First-principles data

When TiNbO4 (P-4m2) (at 6 GPa) is calculated with DFT (PBEsol), the volume is 9.7 Å³ per atom.

In the lab, ZrO2 (Fm-3m) shows a volume of 10.99 Å³/atom (diffraction). We ran DFT (PBEsol) on cubic ZrO₂ and found that its volume is 10.8 Å³ per atom.

We ran DFT (PBE) on ZrPbCa₂O₆ (Fm-3m, no. 225) and found that its volume is 14.6 Å³ per atom.

In experiments on unstrained TiO2 (P42/mnm), the volume is 10.40 Å³/atom (diffraction). We ran GFN1-xTB (tight binding) on alpha-PbO2-type TiO₂ (+2% isotropic strain within the (100) plane) and found that its volume is 9.4 Å³ per atom.